MACE-MPA-0 (machine-learned potential) gives rhombohedral Na<sub>2</sub>NbOsO<sub>6</sub> in R-3, rhombohedral a VRH shear modulus G of 51.88 GPa, a modulus of elasticity (Hill average) of 138.1 GPa, a C<sub>11</sub> of 224.9 GPa, a C<sub>12</sub> of 89.66 GPa, a C<sub>13</sub> of 101.5 GPa and a C<sub>33</sub> of 189.4 GPa. PBEsol gives cubic zirconium(III) nitride in Fm-3m, cubic (on the lattice of InN) a C<sub>44</sub> of 117.3 GPa. When unstrained ZrN (Fm-3m) is measured, the C44 is 138 GPa (295 K, neutron scattering). PBE gives monoclinic ordered NiSi<sub>0.25</sub>Ge<sub>0.75</sub> in Pm, monoclinic (+2% biaxial strain in the (100) plane) (remark: doubtful) a strain energy per atom of 6.335 meV/atom. PBE predicts that CuAu-ordered GaP<sub>0.5</sub>As<sub>0.5</sub> (-1% biaxial strain in the (100) plane) has a mean atomic volume of 22 Å³ per atom. PBE gives trigonal WCrN<sub>2</sub> in P3m1, trigonal an unscreened plasma frequency along c of 2.447 eV, a directionally averaged resistivity–mean free path product of 17.77 10⁻¹⁶ Ω m², a product of resistivity and electron mean free path in the ab plane of 16.89 10⁻¹⁶ Ω m² and a product of resistivity and electron mean free path along the c direction of 19.85 10⁻¹⁶ Ω m². WC gives tetragonal TiCu in P4/nmm, tetragonal (-1.5% biaxial strain in the (001) plane) a computed band gap of 0.0 eV. PET-MAD-S 1.6 (machine-learned potential) gives tetragonal Cu<sub>3</sub>Ni in I4/mmm, tetragonal (-1% uniaxial strain along [100]) a strain energy per atom of 0.291 meV/atom and a longitudinal stress in uniaxial tension (+) or compression (−) of -0.866 GPa. r2SCAN predicts that triclinic Na<sub>4</sub>VF<sub>7</sub> in P1, triclinic has a max. atomic spin moment m<sub>s</sub> of 1.860 μ_B. r2SCAN gives cubic LaTiPt<sub>2</sub> in Fm-3m, cubic (remark: not the ground state) a magnetization M of 0.4 μB per atom. WC predicts that a sheet of SnGeS2Se2 has an ionisation energy of 5.8 eV. PBEsol predicts that orthorhombic ordered Ge<sub>0.5</sub>Si<sub>0.5</sub>O<sub>2</sub> in Cmmm, orthorhombic (+1.5% biaxial strain in the (001) plane) has a strain energy per atom of 4.665 meV/atom and an average in-plane stress (σ<sub>xx</sub> + σ<sub>yy</sub>)/2 (tensile > 0) of 6.049 GPa. r2SCAN predicts that monoclinic Hf<sub>2</sub>WTiO<sub>8</sub> in Pm, monoclinic (-0.8% biaxial strain in the (001) plane) has a DOS near E<sub>F</sub> (about ±0.4 eV) of 0.272 states/eV per atom, a spin polarization ratio near the Fermi energy of 61.43 % and a max. atomic spin moment m<sub>s</sub> of 0.902 μ_B. PBEsol gives a sheet of W<sub>2</sub>MoTe<sub>2</sub>SSe<sub>3</sub> a computed E<sub>g</sub> (direct) of 1.363 eV. PBEsol+SOC gives tetragonal ordered Mg<sub>0.5</sub>Zn<sub>0.5</sub>Te in P-4m2, tetragonal a computed band gap of 1.3 eV. PBE gives CaAgOF in P4/nmm (remark: doubtful) a harmonic mean of the directional hole effective masses of 1.310 m0. LDA predicts that tetragonal SnCdO<sub>2</sub> in P4mm, tetragonal has a mean atomic volume of 16 Å³ per atom. PBE+U predicts that rhombohedral Na<sub>2</sub>Mn<sub>3</sub>InO<sub>8</sub> in R-3m, rhombohedral has a cell length a of 6.148 angstrom and a c-axis length of 15.79 angstrom. WC predicts that β-trisilicon tetranitride (+2.4% biaxial strain in the (0001) plane, other dimensions held) has a computed E<sub>g</sub> (direct) of 4.282 eV. Experimentally, unstrained Si3N4 (Fd-3m) has a band gap of 4.85 eV (powder, soft X-ray emission and absorption). PBE predicts that Fe7Co4Pd3 in P4/mmm has an E<sub>f</sub> of 0.0 eV per atom. SevenNet-0+D3(BJ) (machine-learned potential) predicts that orthorhombic ordered Sn<sub>0.5</sub>Si<sub>0.5</sub>O<sub>2</sub> in Imm2, orthorhombic has a softest optical mode frequency at q = 0 (negative if unstable) of -85.13 1/cm. PBE gives tetragonal MnFe<sub>3</sub> in P4/mmm, tetragonal a cell length a of 4.008 angstrom, a c-axis length of 2.796 angstrom, a mass per unit volume of 8.223 g/cc and a mean nearest-neighbour distance of 2.444 angstrom. MACE-MPA-0 (machine-learned potential) predicts that monoclinic TaNb<sub>3</sub>V<sub>2</sub>C<sub>3</sub> in Cm, monoclinic has an E<sub>f</sub> of -0.5 eV per atom. r2SCAN predicts that AlGa2N3 in I-4m2 has an electron effective mass m* of 0.23 m0. WC gives trigonal HfSiC<sub>2</sub> in P3m1, trigonal (-1.5% biaxial strain in the (0001) plane) a harmonic mean of the directional hole effective masses of 1.353 m0. revPBE predicts that SnGeS2 in Cm has an electron effective mass m* of 0.26 m0. PBE predicts that a sheet of HfSn<sub>2</sub>S<sub>4</sub>Se<sub>2</sub> (-2.4% biaxial strain in its plane) has a mean nearest-neighbour distance of 2.581 angstrom, a thickness between the outermost atoms of 3.282 angstrom, a shortest center-to-vertex distance in the Se coordination polyhedron of 2.665 angstrom and a maximum distance from Se to its first-shell neighbors of 2.753 angstrom. r2SCAN gives monoclinic ordered In<sub>0.5</sub>Ga<sub>0.5</sub>Sb in Cm, monoclinic (Cm order with 56% unlike pairs) (remark: doubtful: it includes the strain energy of another functional's geometry) an energy relative to the Cm ordering with 39% unlike pairs of -2.908 meV/atom. HSE06@PBE predicts that monoclinic CsRbLi<sub>4</sub>Cl<sub>6</sub> in C2/m, monoclinic (-1% biaxial strain in the (001) plane) has a computed band gap of 6.5 eV. PET-OMat-S (machine-learned potential) gives tetragonal sodium ferrite in P4<sub>1</sub>2<sub>1</sub>2, tetragonal (started as P212121) (remark: not the ground state) a relative energy vs. the P41212 polymorph of 0.00 meV/atom. PET-OMat-S (machine-learned potential) gives orthorhombic Co<sub>4</sub>HfTiSi<sub>4</sub> in Cmmm, orthorhombic (remark: without LO-TO splitting) a highest phonon wavenumber at q = 0 (without LO–TO splitting) of 517 1/cm. PET-MAD-S 1.6 (machine-learned potential) predicts that K2AuAsCl6 in Fm-3m has a mean atomic volume of 27 Å³ per atom. PBEsol predicts that cubic Cr<sub>4</sub>N in P-43m, cubic has a mean atomic volume of 11 Å³ per atom.